{"formula": "ZrTi3P2Se4", "sg": "Pm", "xc": "r2SCAN+D3(BJ)", "average distance d_avg from Ti to the 6 nearest atoms [Å]": 2.528, "average distance d_avg from Zr to the 6 nearest atoms [Å]": 2.618}
{"formula": "L12 TaCo3", "sg": "Pm-3m", "case": "+1.5% biaxial strain in the (001) plane", "experiment": "unstrained TaCo3 (Pm-3m): volume = 12.36 Å³/atom (diffraction)", "xc": "rev-vdW-DF2", "V/N [Å³/atom]": 11.9}
{"formula": "MgRh2PtB", "sg": "P4/mmm", "xc": "SevenNet-l3i5 (machine-learned potential)", "V/N [Å³/atom]": 14.2}
{"formula": "Ru3PtAl4", "sg": "Pmmm", "xc": "BLYP", "near-Fermi-level density of states (DOS, window half-width ≈ 0.2 eV) [states/eV per atom]": 0.508}
{"formula": "ZrTiSi2", "sg": "Amm2", "xc": "DFT-HSE06", "calculated band gap [eV]": 0.00}
{"formula": "Mo4GaGeC2", "sg": "P-6m2", "xc": "DFT-r2SCAN", "near-Fermi-level density of states (DOS, window half-width ≈ 0.2 eV) [states/eV per atom]": 0.501}
{"formula": "Sc2GaAl3", "sg": "R-3m", "xc": "DFT-PBEsol", "lowest q = 0 optical phonon frequency ν_opt (minus sign if imaginary) [cm-1]": 111.4}
{"formula": "TiCoAgCu", "sg": "P4mm", "xc": "HSEsol", "near-Fermi-level density of states (DOS, window half-width ≈ 0.2 eV) [states/eV per atom]": 0.663, "average Fermi velocity [10⁵ m/s]": 2.727}
{"formula": "BaHfBi2", "sg": "R-3m", "xc": "DFT-HSE06", "heat of formation [eV/atom]": -0.66}
{"formula": "BaCaAs2", "sg": "P-6m2", "case": "+2% uniaxial strain parallel to [1-100]", "xc": "optB88-vdW", "E_strain [meV atom⁻¹]": 2.185, "stress along the uniaxial loading direction (positive for tension) [GPa]": 1.122}
{"formula": "LuYRu2Si2", "sg": "P4mm", "xc": "MS-B86bl", "V/N [Å³/atom]": 18.8}
{"formula": "ScIn6GaN8", "sg": "P3m1", "xc": "PET-OMAD-S (machine-learned potential)", "heat of formation [eV/atom]": -0.28}
{"formula": "Mg2SiGeO6", "sg": "C2/m", "xc": "DFT (LDA)", "V/N [Å³/atom]": 8.5}
{"formula": "Ga4AsPSb2", "sg": "I-4", "case": "+1.5% uniaxial strain along [100]", "xc": "DFT-PBEsol", "V/N [Å³/atom]": 24.8}
{"formula": "Zr2TaVN4", "sg": "P3m1", "xc": "vdW-DF", "remark": "doubtful: the average over energy may be far from the value at the Fermi level itself, and can even change the other way", "near-Fermi-level density of states (DOS, window half-width ≈ 0.2 eV) [states/eV per atom]": 0.437}
{"formula": "YHSe2", "sg": "P21/m", "xc": "PET-OMAD-S+D3(BJ) (machine-learned potential)", "V/N [Å³/atom]": 21.8}
{"formula": "SrLa2ZnO5", "sg": "I4/mcm", "xc": "SevenNet-l3i5 (machine-learned potential)", "elastic stiffness constant C44 [GPa]": 38.20, "highest phonon frequency at q = 0 for the cell used in the calculation [cm-1]": 620.6, "Voigt-Reuss-Hill Poisson ratio ν_VRH": 0.304, "polycrystalline P-wave velocity [km s⁻¹]": 5.130, "aggregate shear-wave velocity VS [km s⁻¹]": 2.722, "Debye temperature from elastic wave velocities [K]": 366.0}
{"formula": "Li3Sb", "sg": "Fm-3m", "case": "applied [110]–[001] shear of +3.6%", "xc": "AM05", "E_strain [meV atom⁻¹]": 3.197, "shearing stress (τ) [GPa]": 1.817}
{"formula": "Zn5S2Te3", "sg": "I-4m2", "xc": "DFT-HSE06", "calculated band gap [eV]": 2.14}
{"formula": "InGa3Sb3As", "sg": "Cm", "xc": "DFT-r2SCAN", "mean distance between the antimony site and the 4 closest atoms [Å]": 2.687}
{"formula": "IrNi7", "sg": "Fm-3m", "xc": "DFT-HSE06", "near-Fermi-level density of states (DOS, window half-width ≈ 0.2 eV) [states/eV per atom]": 0.361, "electron spin polarization in an energy window around EF [%]": -34.90, "shear modulus (VRH average) [GPa]": 65.19, "E_VRH [GPa]": 173.8, "elastic stiffness constant C11 [GPa]": 218.1, "elastic stiffness constant C12 [GPa]": 151.7}
{"formula": "RuGa2", "sg": "Fddd", "xc": "DFT-r2SCAN", "maximum distance from Ru to its first-shell neighbors [Å]": 2.741}
{"formula": "LiBiOSe", "sg": "P4/nmm", "case": "ε_biax = -1.5% in the (001) plane", "xc": "DFT-r2SCAN", "E_strain [meV atom⁻¹]": 4.043, "average in-plane stress (tensile positive) [GPa]": -2.485}
{"formula": "Cs4OI2", "sg": "I4/mmm", "xc": "r2SCAN0", "calculated band gap [eV]": 2.92}
{"formula": "Pb3ZnSeTe3", "sg": "Pm", "xc": "r2SCAN+SOC", "heat of formation [eV/atom]": -0.40}
{"formula": "BaAlGaB2O7", "sg": "R3", "xc": "DFT-r2SCAN", "theoretical density [g/cm3]": 3.338, "mean nearest-neighbor separation [Å]": 1.564, "lattice parameter a [Å]": 5.033, "cell length c [Å]": 25.01, "average distance d_avg from Ga to the 4 nearest atoms [Å]": 1.830, "average distance d_avg from Al to the 4 nearest atoms [Å]": 1.742}
{"formula": "Sc3Pd2Au", "sg": "P4/mmm", "xc": "MACE-MPA-0 (machine-learned potential)", "lowest q = 0 optical phonon frequency ν_opt (minus sign if imaginary) [cm-1]": 55.15}
{"formula": "LaPt2Ge2", "sg": "I4/mmm", "case": "in the LaFe2Ge2 lattice", "xc": "r2SCAN+SOC", "near-Fermi-level density of states (DOS, window half-width ≈ 0.2 eV) [states/eV per atom]": 0.635}
{"formula": "Mn5Cu", "sg": "Cmmm", "xc": "DFT-PBEsol", "remark": "doubtful", "V/N [Å³/atom]": 10.8}
{"formula": "Zn5Sn3Se8", "sg": "R-3m", "xc": "DFT-PBEsol", "V/N [Å³/atom]": 21.1}
{"formula": "GeH3Cl", "sg": "Cmc21", "case": "external pressure of 3 GPa", "xc": "rev-vdW-DF2", "remark": "without LO-TO splitting", "highest optical phonon frequency at Γ [cm-1]": 2160}
{"formula": "Rb2H2S", "sg": "I4/mmm", "xc": "DFT-HSE06", "heat of formation [eV/atom]": -0.64}